## L12 Mn3Ge (Pm-3m)
DFT-LDA results
density of states within about 0.2 eV of the Fermi energy: 1.118 states/eV per atom
avg. Fermi velocity v_F: 1.965 10⁵ m/s
spin polarization near E_F: 66.03 %
largest on-site spin moment: 1.575 Bohr magnetons
measured: ordered moment = 0.87 μB (powder, for Mn, saturation magnetisation per Mn)